Q: What does rev-vdW-DF2 give for S6 W2 Zr1 (space group P3̄m1)?
A: The volume is 19.0 Å³/atom.

Task: estimate the GGA-PBE result for Ni2In-type Co₂Ge.
Answer: formation energy -0.09 eV/atom

Task: estimate the r2SCAN meta-GGA result for Co2 Si2 Ta1 Ti1 (space group P2₁/m) (remark: doubtful: it includes the strain energy of another functional's geometry).
Answer: formation energy -0.72 eV/atom

Q: What does GGA-PBE give for cubic LuH₂ ((111) biaxial strain, ε = +0.5%)?
A: The lowest optical phonon at the zone centre (negative if imaginary) is 941.9 cm⁻¹.

Task: estimate the r2SCAN meta-GGA result for Sb2O3 (space group Fdd2) (on the lattice of Au2O3).
Answer: mean distance to the nearest neighbour 1.978 Å and mean distance from the Sb site to its 4 nearest neighbours 2.140 Å

Task: estimate the MACE-MPA-0+D3(BJ) (machine-learned potential) result for c-BN (uniaxially strained by +1.2% along [110]).
Answer: lowest optical phonon at the zone centre (negative if imaginary) 960.6 cm⁻¹

Q: What does DFT-LDA give for half-Heusler YNiSb?
A: The volume is 20.1 Å³/atom.
In experiments on it, the volume is 20.96 Å³/atom (diffraction).

Task: estimate the GGA-PBEsol result for HfRhGe (space group P-62m) (+2.25% biaxial strain in the (0001) plane).
Answer: computed band gap 0.00 eV

Task: estimate the SevenNet-l3i5 (machine-learned potential) result for Au1 Mn1 P1 (space group P6̄2m) (remark: doubtful: it relaxed to a cell whose proportions differ from the given one's by over 8%; without LO-TO splitting).
Answer: highest zone-center phonon 342 cm-1

Q: What does SevenNet-0 (machine-learned potential) give for Li2 Nb1 Se6 Ta1 (space group R3)?
A: The volume is 22.7 Å³/atom.

Q: What does GGA-PBEsol give for Al1 Ga1 O3 (space group Cm) ((001) biaxial strain, ε = +0.75%) (remark: doubtful)?
A: The hole mass (harmonic mean over directions) is 4.787 m_e.

Task: estimate the GGA-PBEsol result for ZrTi3N4 (space group Pm-3m) (-2% uniaxial strain along [001]).
Answer: volume 9.9 Å³/atom

Q: What does MACE-MPA-0 (machine-learned potential) give for barium monoferrite (BaFe2S4) (space group I4/m) (+1.6% biaxial strain in the (001) plane)?
A: The energy relative to the unstrained cell is 2.404 meV/atom and the mean in-plane stress, positive in tension is 1.111 GPa.

Task: estimate the HSE03 result for Cu2 S3 Sn1 (space group Cm) (Cm configuration).
Answer: computed band gap 0.00 eV

Q: What does SevenNet-l3i5 (machine-learned potential) give for ThNi2P2 (space group P4/nmm)?
A: The volume is 15.2 Å³/atom.

Task: estimate the MACE-MPA-0 (machine-learned potential) result for Al3 Au2 Co2 In3 (space group Pm).
Answer: volume 17.9 Å³/atom

Q: What does GGA-PBEsol give for ordered Cd₀.₅Hg₀.₅S (space group P4̄m2) ((001) biaxial strain, ε = -0.75%)?
A: The lowest optical phonon at the zone centre (negative if imaginary) is 33.24 cm⁻¹.

Task: estimate the r2SCAN meta-GGA result for Ta3W2C5 (space group R-3m) (at 4 GPa).
Answer: volume 10.7 Å³/atom

Q: What does HSE06 hybrid DFT give for a 2D sheet of Ge2 S5 Sb1 Sc1 (+0.5% equibiaxial in-plane strain) (remark: doubtful)?
A: The electron affinity is 5.47 eV.

Task: estimate the GGA-PBEsol result for TiSiC2 (space group P63mc).
Answer: computed band gap 0.97 eV

Q: What does GGA-PBEsol give for YAl4N5 (space group R-3m) (remark: doubtful: it includes the strain energy of another functional's geometry)?
A: The formation energy is -1.52 eV/atom.

Task: estimate the r2SCAN meta-GGA result for C1 Si1 (space group Cm).
Answer: shortest distance from Si to another atom 1.864 Å

Q: What does GGA-PBE give for Ag1 Cr1 Se2 (space group R3m)?
A: The volume is 21.4 Å³/atom.
Experimentally, it has a volume of 20.66 Å³/atom (4 K, diffraction).

Task: estimate the SevenNet-l3i5 (machine-learned potential) result for Al1 Cu6 Ni1 (space group R3̄m).
Answer: volume 12.0 Å³/atom

Q: What does PBE+D3(BJ) give for HgCdSTe (space group P-4m2)?
A: The elastic constant C44 is 8.94 GPa, the Poisson's ratio (Hill average) is 0.402, the longitudinal speed of sound in a polycrystal is 3.070 km/s, the transverse speed of sound in a polycrystal is 1.242 km/s and the elastic Debye temperature is 134.4 K.

Task: estimate the MACE-MPA-0 (machine-learned potential) result for Hf2 O8 Ti1 V1 (space group P2) (uniaxially strained by +1.2% along [010]).
Answer: volume 13.0 Å³/atom

Task: estimate the GGA-PBE result for a 2D sheet of Ge1 S1 Sb2 Te3 (uniaxially strained in-plane by +3%, normal to a shortest lattice vector).
Answer: electron effective mass 0.14 m_e

Q: What does PET-OMat-S (machine-learned potential) give for ordered Sn₀.₆₂₅Ge₀.₁₂₅Si₀.₂₅ (space group Cm)?
A: The formation energy is 0.11 eV/atom.

Task: estimate the GGA-PBE result for ordered Sn₀.₅Si₀.₅O₂ (space group P2).
Answer: volume 15.1 Å³/atom

Q: What does DFT-LDA give for S3 Se1 Sn1 Ta1 (space group P3m1)?
A: The density of states within about 0.2 eV of the Fermi level is 0.361 states/eV per atom.

Q: What does SevenNet-0 (machine-learned potential) give for ordered Ta₀.₈Nb₀.₂C (space group R3̄m) (uniaxially strained by -3% along [0001])?
A: The energy relative to the unstrained cell is 7.964 meV/atom and the uniaxial stress, positive in tension is -7.474 GPa.

Task: estimate the PBE+D3 result for CaCd2P2 (space group P-3m1) (-1% biaxial strain in the (0001) plane).
Answer: hole mass (harmonic mean over directions) 0.187 m_e